{"formula": "MgZrO3 (magnesium zirconium trioxide)", "sg": "R3c, #161", "case": "temperature: 300", "xc": "DFT-PBEsol", "largest eigenvalue of the κl tensor at 300 K (Peierls–Boltzmann equation, DFT-PBEsol) [W/mK]": 10.27, "PBEsol-BTE mean phonon thermal conductivity at 300 K neglecting phonon-isotope scattering [W/mK]": 9.83, "four-phonon scattering fraction for heat-carrying phonons at 300 K (BTE, PBEsol) [%]": 3.8, "phonon mean free path at 50% cumulative lattice thermal conductivity at 300 K (BTE, PBEsol) [nm]": 48.0, "κL along a at 300 K (PBEsol, phonon BTE) [W/mK]": 9.42, "lattice thermal conductivity along the b axis at 300 K from the Boltzmann transport equation with PBEsol [W/mK]": 9.42}
{"formula": "Zn2AsI", "sg": "I-42d, #122", "case": "temperature: 300", "xc": "DFT-PBEsol", "largest eigenvalue of the κl tensor at 300 K (Peierls–Boltzmann equation, DFT-PBEsol) [W/mK]": 1.56, "PBEsol-BTE mean phonon thermal conductivity at 300 K neglecting phonon-isotope scattering [W/mK]": 1.47, "four-phonon scattering fraction for heat-carrying phonons at 300 K (BTE, PBEsol) [%]": 20.4, "phonon mean free path at 50% cumulative lattice thermal conductivity at 300 K (BTE, PBEsol) [nm]": 24.0, "κL along a at 300 K (PBEsol, phonon BTE) [W/mK]": 1.41, "lattice thermal conductivity along the b axis at 300 K from the Boltzmann transport equation with PBEsol [W/mK]": 1.41}
{"formula": "SrZn2BeO4", "sg": "I-42m, #121", "case": "temperature: 300, grain: 20", "xc": "DFT-PBEsol", "largest eigenvalue of the κl tensor at 300 K (Peierls–Boltzmann equation, DFT-PBEsol) [W/mK]": 7.63, "PBEsol-BTE mean phonon thermal conductivity at 300 K neglecting phonon-isotope scattering [W/mK]": 6.75, "four-phonon scattering fraction for heat-carrying phonons at 300 K (BTE, PBEsol) [%]": 8.3, "phonon mean free path at 50% cumulative lattice thermal conductivity at 300 K (BTE, PBEsol) [nm]": 32.3, "κL along a at 300 K (PBEsol, phonon BTE) [W/mK]": 7.63, "lattice thermal conductivity along the b axis at 300 K from the Boltzmann transport equation with PBEsol [W/mK]": 7.63}
{"formula": "BaGa2GeSe6", "sg": "P1", "case": "temperature: 300", "measured": "BaGa2GeSe6 (R3): thermal conductivity = 0.63 W/(m K) (in the basal plane, 298 K)", "xc": "DFT-PBEsol", "largest eigenvalue of the κl tensor at 300 K (Peierls–Boltzmann equation, DFT-PBEsol) [W/mK]": 0.71, "PBEsol-BTE mean phonon thermal conductivity at 300 K neglecting phonon-isotope scattering [W/mK]": 0.62, "four-phonon scattering fraction for heat-carrying phonons at 300 K (BTE, PBEsol) [%]": 13.6, "phonon mean free path at 50% cumulative lattice thermal conductivity at 300 K (BTE, PBEsol) [nm]": 10.7, "κL along a at 300 K (PBEsol, phonon BTE) [W/mK]": 0.61, "lattice thermal conductivity along the b axis at 300 K from the Boltzmann transport equation with PBEsol [W/mK]": 0.61}